Calculated properties

[HSE06] SnPbAg₂F₈ in P2/m: calculated band gap = 3.69 eV
[r²SCAN] VNi₃Te₄ in P4̄3m: N(E_F) = 0.50 per eV per atom
[r²SCAN+U] VKP₂O₇ in P2₁/c: absolute difference between majority- and minority-spin VBM energies = 1.74 eV, opposite-spin conduction band edge above the CBM = 1.28 eV
[r²SCAN] FeMnZr in Amm2: NN Fe–Fe separation = 2.50 Å, NN Mn–Mn separation = 2.52 Å, Mn–Fe nearest-neighbor distance = 2.54 Å, Zr–Mn nearest-neighbor distance = 2.94 Å
[r²SCAN] ScMg in P4/nmm: Re ε_r at 633 nm wavelength = -5.4, ε_2 at 633 nm = 20
[r²SCAN+rVV10] C₆H₄BrNO₂Pb in C2/c: volume per atom = 12.8 Å³ per atom; vs experiment: volume = 13.16 Å³/atom (296 K, diffraction)
[r²SCAN] Cr₃Hf₂Si in R3̄m: Cr quadrupolar coupling magnitude = 17.6 MHz, highest-frequency Cr NQR line = 9.20 MHz, silicon electric field gradient (V_zz) = -2.52 ×10²¹ V/m², quadrupole asymmetry parameter for silicon = 0.01
[r²SCAN+U] UNaIBr₄ in C2/m: formation energy = -1.54 eV per atom
[r²SCAN] PtPd₆Ba₂Sb in C2/m: single-crystal elastic constant C44 = 26.8 GPa, single-crystal elastic constant C55 = 34.0 GPa, single-crystal elastic constant C66 = 37.8 GPa, single-crystal elastic constant C15 = -15.4 GPa, single-crystal elastic constant C25 = -19.1 GPa, single-crystal elastic constant C35 = -14.8 GPa
[r²SCAN] Pr2Zr2O7 in Fd-3m: energy separation between the two highest valence bands = 0.00 eV
[r²SCAN] PtCu2 in C2/m: Fermi-level DOS projected onto Pt 5d orbitals (per eV per Pt atom) = 0.50, Fermi-level DOS projected onto Cu 3d orbitals (per eV per Cu atom) = 0.19
[r²SCAN] La3Pd7Sb4 in C2/m: resistivity × MFP, worst axis = 46.1 ×10⁻¹⁶ Ω m²